Simulation summary

We ran r²SCAN on the (100) surface of CrB-type NbB (space group Cmcm) (4.9 Å film) and found that its calculated E_gap is 0.00 eV. Experiment gives bulk NbB (Cmcm) a band gap of 0 eV (a metal, no gap).
When the (100) surface of In4GaAsSb4 (space group I-4m2) (9.0 Å film) is calculated with vdW-DF-cx (remark: doubtful: it includes the strain energy of another functional's geometry), the surface formation energy is 0.53 J m-2.
When a (010)-oriented surface of Al2CoSi2 (space group C2/m, monoclinic) (7.3 Å thick film) is calculated with HSE06, the vacuum work function is 4.79 eV.
We ran TASK on a (110) film of Ba2AuP (about 8 Å thick (on the ordered crystal's own axes)) and found that its ionization energy is 2.54 eV.